crystal & space group & system & theory & remark & magnetization M [μB/atom] & measured \\
\hline
BiFeO$_{3}$ & R3c & - & PBEsol & not the ground state; doubtful & 0.6 & BiFeO3 (perovskite): saturation moment per atom = 0.01 μB (in a saturating field, 5 K, weak ferromagnetism of canted antiferromagnet, epitaxial film, SQUID magnetometry) \\
Fe$_{2}$Pd$_{3}$Pt$_{3}$ & P4mm & +1.6% biaxial strain in the (001) plane & PBEsol & - & 1.0 & - \\
MnNi$_{2}$Si & Pm$\bar{3}$m & - & PBEsol & not the ground state; doubtful & 1.0 & - \\
F$_{5}$KMnRb & C2/m & - & PBE+U & - & 0.5 & - \\
NiO$_{6}$SiY$_{2}$ & P4/mmm & - & PBE & - & 0.1 & - \\
hcp Co & P6$_{3}$/mmc & at 15 GPa & PBEsol & - & 1.5 & Co (P63/mmc) at ambient pressure: saturation moment per atom = 1.72 μB (single crystal, Magnetization curves down to 2.4 K) \\
V3CrO8 & Immm & - & PBE & - & 0.4 & - \\
Mn2STe & P-6m2 & +3.6% shear strain between [11-20] and [0001] & LDA & - & 0.0 & - \\
CaMn2SbBi & P3m1 & +1.6% uniaxial strain along [11-20], other dimensions held & LDA & - & 0.0 & - \\
CoFe & Cmmm & +1% uniaxial strain along [001], other dimensions held & SCAN & - & 2.3 & unstrained CoFe (Pm-3m): saturation moment per atom = 2.5 μB (0 K) \\
FeNbS$_{4}$ & P$\bar{6}$m2 & +3% biaxial strain in the (0001) plane & vdW-DF2 & - & 0.3 & - \\
AgKMnS$_{2}$ & I$\bar{4}$m2 & - & PBEsol & not the ground state & 1.0 & - \\
CoVF5 & C2/c & - & PBE+U & - & 0.1 & - \\
Sr2FeVO6 & I4/m & - & PBE+U & - & 0.0 & - \\
GaNi$_{2}$Ru & Fm$\bar{3}$m & at 12 GPa & PBE & - & 0.3 & - \\
Hf$_{9}$Mn$_{8}$Ni$_{3}$ & I4/m & - & PBE & - & 0.4 & - \\
FeGeSn & Ima2 & spins ferromagnetic & LDA (VWN) & - & 0.4 & - \\
Na2CoAlF7 (sodium cobalt aluminum fluoride) & Imma & - & PBE+U & - & 0.0 & - \\
AgCoCu$_{2}$ & P4/mmm & at 2.5 GPa & PBE & - & 0.4 & - \\
Ba$_{2}$MnO$_{3}$ & C2/c & - & r²SCAN & - & 0.0 & - \\
KFeSe2 & C2/c & +2% biaxial strain in the (001) plane & PBEsol & - & 0.0 & - \\
B$_{2}$Co$_{2}$Na$_{2}$O$_{7}$ & P$\bar{3}$1c & - & PBE+U & - & 0.6 & - \\
AsCoMn & Pmm2 & - & PBEsol & - & 1.0 & - \\
NiAs-type CrTe & P6$_{3}$/mmc & - & HSEsol & - & 2.0 & saturation moment per atom = 1.25 μB \\
Cu$_{6}$MnO$_{8}$ & R$\bar{3}$m & - & PW91 & - & 0.2 & - \\
NiZnO2 & R-3m & - & rev-vdW-DF2 & - & 0.4 & - \\
Ag$_{3}$Co$_{2}$Cu & P2/m & +2.25% shear strain between [100] and [010] & PBEsol & - & 0.6 & - \\
Bi$_{2}$FeO$_{6}$Ru & P4/mmm & at 8 GPa & vdW-DF-C09 & - & 0.4 & - \\
Gd3AlC & Pm-3m & +1% biaxial strain in the (001) plane, other dimensions held & LDA & - & 4.3 & - \\
Heusler MnNi$_{2}$Sn & Fm$\bar{3}$m & +1.6% biaxial strain in the (111) plane & rSCAN & - & 1.1 & unstrained MnNi2Sn (L21, Fm-3m): saturation moment per atom = 1.05 μB (spontaneous magnetisation at 4.2 or 5 K) \\
InMgNi$_{2}$ & Fm$\bar{3}$m & on the lattice of MgAg2In & WC & - & 0.0 & - \\
FeMnNiPt & Pmmm & +3% biaxial strain in the (001) plane & PBE & - & 0.0 & - \\